Calculated properties

Compound, Space group, System, Functional, Remark, Result, observed
orthorhombic RuNiGe2, Pmc21, under biaxial strain of -1.2% in the (001) plane, DFT-PBEsol, -, volume 14 Å³ per atom, -
cubic platinum, Fm-3m, -, DFT-PBEsol, -, elastic constant C44 80.50 GPa, C44 77 GPa (extrapolated to 0 K)
tetragonal strontium zirconium oxide, I4/mcm, -, LAK, doubtful: it includes the strain energy of another functional's geometry, energy relative to the Cmcm structure 3.31 meV/atom, -
monoclinic YSc4InN6, C2/m, under biaxial strain of +0.8% in the (001) plane, DFT-PBEsol, -, volume 12 Å³ per atom, -
hexagonal TaMoSe2Te2, P-6m2, -, DFT (LDA), -, density of states within about 0.2 eV of the Fermi level 0.841 states/eV per atom, -
trigonal Zr2Se3Te, P3m1, -, PBE+D3(BJ), -, density of states within about 0.2 eV of the Fermi level 0.351 states/eV per atom, -
orthorhombic FeZn3C4, Immm, -, SevenNet-0 (machine-learned potential), doubtful: it relaxed to a cell whose proportions differ from the given one's by over 8%, lowest optical phonon at the zone centre (negative if imaginary) -152.1 cm⁻¹, -
rhombohedral Li2TaNbO6, R-3, under biaxial strain of +1.2% in the (0001) plane, MACE-MPA-0 (machine-learned potential), -, "energy relative to the unstrained cell 2.422 meV/atom; mean in-plane stress, positive in tension 2.881 GPa", -
monoclinic GePb5C5Sn, Cm, -, MACE-MPA-0 (machine-learned potential), -, shear modulus (Hill average) 34.48 GPa; Young's modulus (Hill average) 89.84 GPa; Poisson's ratio (Hill average) 0.303; longitudinal speed of sound in a polycrystal 3.721 km/s; transverse speed of sound in a polycrystal 1.979 km/s; elastic Debye temperature 241.6 K, -
PbCdSnTe4, R3m, -, rev-vdW-DF2, -, density of states within about 0.2 eV of the Fermi level 0.599 states/eV per atom, -
cubic calcium titanium trioxide, Pm-3m, -, DFT-PBE, -, calculated band gap 1.9 eV, CaTiO3 (Pnma): band gap 3.6 eV (approximate)
rhombohedral SnGeSe2, R-3m, under biaxial strain of +0.5% in the (0001) plane, DFT-PBEsol, -, lattice constant a 4.078 Å; lattice constant c 19.89 Å; density 6.075 g/cm³; mean distance to the nearest neighbour 2.846 Å; shortest distance from Sn to its first shell of neighbours 2.950 Å; longest distance from Sn to its first shell of neighbours 2.950 Å, -